Formula & Symmetry & System & Functional & Remark & Result & experiment \\
\hline
δ′-SrSiO3 & - & substitutional In impurity at the Si site (site 1 of 2), 1 in 8 & optB88-vdW & - & calculated largest eigenvalue gap in the neighborhood of the Fermi level 3.820 eV; calculated highest occupied to lowest unoccupied eigenvalue gap 0.126 eV & - \\
RuAl2 & Fddd & Tl substituting for Al, 6.25% Tl & GW (G0W0 from r2SCAN) & - & calculated largest eigenvalue gap in the neighborhood of the Fermi level 0.879 eV; calculated highest occupied to lowest unoccupied eigenvalue gap 0.879 eV & undoped RuAl2 (Fddd): band gap = 0.3 eV (polycrystal, 95% dense, Arrhenius fit of resistivity above 500 K) \\
low-temperature CrI3 & - & two-dimensional (2D) nanosheet, 1 layer & PBEsol+DMFT & - & calculated bandgap energy 1.30 eV & CrI3 (R-3): optical gap = 1.5 eV (film, 1 layer, differential reflectance) \\
BaSr3Ni2O8 & Amm2 & - & HSE & - & calculated bandgap energy 0.00 eV & - \\
CsAlH2 & Cmcm & - & vdW-DF3-opt2 & doubtful: it includes the strain energy of another functional's geometry & formation energy per atom -0.27 eV per atom & - \\
Ba3LaRu2O9 & P63/mmc & neutral Ru self-interstitial, 30-atom cell & r²SCAN & - & largest atomic shift in the host crystal 0.517 Å & - \\
Pa3P4 & I-43d & substitutional As impurity at the P site, 1 in 16 & OFR2 & - & density of electronic states g(E) within roughly 0.4 eV on either side of the Fermi level 1.423 states/eV per atom & - \\
Sc4CuTe & P21/m & substitutional Se impurity at the Te site, 1 in 4 & r2SCAN+SOC & doubtful: it includes the strain energy of another functional's geometry & substitution energy E_sub -0.61 eV & - \\
Sn2S2SeTe & Pm & - & DFT-LDA & - & density of electronic states g(E) within roughly 0.4 eV on either side of the Fermi level 0.192 states/eV per atom & - \\
AuSnBi2 & Pmmn & (100)-oriented surface, 5.9 Å film & HSE & - & electron work function 4.28 eV & - \\
ZrTi3Zn8 & P3m1 & neutral Zn vacancy defect (site 1 of 4), 36-atom cell, from the pure elements & HSE & doubtful: it includes the strain energy of another functional's geometry & E_form 1.67 eV & - \\
Fe3Ni4Ga & I4/mmm & (100) surface, 3.5 Å film & PBEsol+DMFT & - & largest paramagnetic-state d-shell local moment at long times 2.660 μ_B; maximum instantaneous local moment of a d shell 2.827 μ_B & - \\